First-principles data

Calculations on Mo₇Nb₉ (#221) with linear response in r2SCAN yield an electron-phonon coupling parameter λel-ph of 0.32. Calculations on GaScO₃ (#33) with at 0 K, r2SCAN yield a largest linear electro-optic coefficient at constant strain of 1.00 pm/V, a clamped Pockels figure of merit n³r maximised over direction of 7.9 pm/V and a maximum clamped n³r/ε (ε along the applied field) of 0.57 pm/V. Calculations on Ca₃As₂O₈ (#14) with r2SCAN+rVV10 yield a modulus of rigidity (G) of 31 GPa and an elastic modulus (E) of 80 GPa. With r2SCAN with independent particles and r2SCANh's gap, at long wavelengths, we obtain for TiGe2O6 (P42/mnm) (gap: own, wavelength: 589, thickness: 500) a zero-frequency IPA refractive index n(0) of 2.131 and a zero-frequency birefringence at the independent-particle level of 0.142. With DFT (r2SCAN), we obtain for Ga₂HgSe₂ (#166) a high-frequency dielectric constant ε∞ (r2SCAN) of 7.23. Calculations on Zr3Co3Al (Cmcm) with DFT (r2SCAN) yield a total magnetic moment per atom of 0.00 μB per atom. With DFT (PBEsol), we obtain for PtHfGe (#62) a ρ_calc of 14.95 g cm⁻³, a formation energy with respect to competing phases of 21 meV/atom and a DOS at the Fermi level of 0.07 per eV per atom. Calculations on half-Heusler NiScSb (#216) with DFT (r2SCAN) yield a κL along a at 300 K (BTE, r2SCAN) of 14.38 W m⁻¹ K⁻¹, a b-axis lattice thermal conductivity at 300 K from the Boltzmann transport equation with r2SCAN of 14.38 W m⁻¹ K⁻¹, a r2SCAN BTE lattice thermal conductivity along c at 300 K of 14.38 W m⁻¹ K⁻¹, a κ-weighted median phonon MFP (r2SCAN, BTE, 300 K) of 45.0 nm, an average LTC at 300 K excluding isotope scattering, from r2SCAN Boltzmann transport calculations of 14.84 W m⁻¹ K⁻¹ and a four-phonon contribution to the total scattering rate of heat-carrying phonons at 300 K (BTE, r2SCAN) of 4.2 %. In experiments on it, the thermal conductivity is 8.1 W/(m K) (295 K, measured total). Calculations on AlYN₂ (#26) with hybrid DFT (HSE06) yield a computed minimum direct band gap of 3.31 eV and a computed Eg (with SOC) of 2.66 eV. With an optimally tuned hybrid (PBE-based, with a spin-orbit correction), we obtain for Y₄N₂S₃ (#12) an excess of the minimum direct energy gap over Eg as predicted by the optimally tuned hybrid of 0.04 eV. Calculations on Sc₄Se₃S (#166) with DFT (r2SCAN) yield a spectral width of the transparent region above the lowest plasmon frequency of 0.00 eV, an energy width of the hyperbolic regime of 0.14 eV, a chroma C* of 54, a CIELAB L* of 74, a color coordinate a* of -2 and a color coordinate b* of 54. With DFT (r2SCAN), we obtain for the (101̄7) facet of CuRh₃ (#166) a workfunction of 4.83 eV. With DFT (r2SCAN), we obtain for the (310) facet of Cr3Si-type V₃Ge a surface energy γ of 2.36 J/m^2. Calculations on MgB₂O₄ (#15) with DFT (LDA) yield an εs of 7.8. Calculations on Ag₃Mg₂Ba (#63) with DFT (r2SCAN) yield a modulus of rigidity (G) of 14 GPa and an elastic modulus (E) of 39 GPa. With DFT (r2SCAN), we obtain for Ba2N2Br (C2/c) a modulus of rigidity (G) of 21 GPa and an elastic modulus (E) of 53 GPa. With DD-RSH-CAM with spin-orbit coupling, we obtain for La₂Sr₂O₅ (#63) a computed bandgap energy of 5.77 eV. Calculations on Sr4HfO6 (R-3c) with hybrid DFT (HSE06) yield a computed minimum direct band gap of 5.37 eV. With hybrid DFT (HSE06), we obtain for TeS₂ (#166) a computed bandgap energy of 0.89 eV. With DFT (r2SCAN), we obtain for cuspidine-type Ga₂Gd₄O₉ a modulus of rigidity (G) of 61 GPa and an elastic modulus (E) of 155 GPa. With r2SCAN+rVV10, we obtain for Nb₃Te₂ (#139) a modulus of rigidity (G) of 33 GPa and an elastic modulus (E) of 84 GPa. With DFT (r2SCAN), we obtain for calcite-type AlBO₃ a phonon thermal conductivity κph in the direction where it is highest, from the Boltzmann equation with r2SCAN at 300 K of 45.19 W m⁻¹ K⁻¹. Calculations on FeBrCl₂ (#15) with r2SCAN+U+rVV10 yield a computed minimum direct band gap of 1.45 eV. Calculations on the (10-14) surface of Mo4Ru (R-3m) with DFT (r2SCAN) yield a workfunction of 3.66 eV.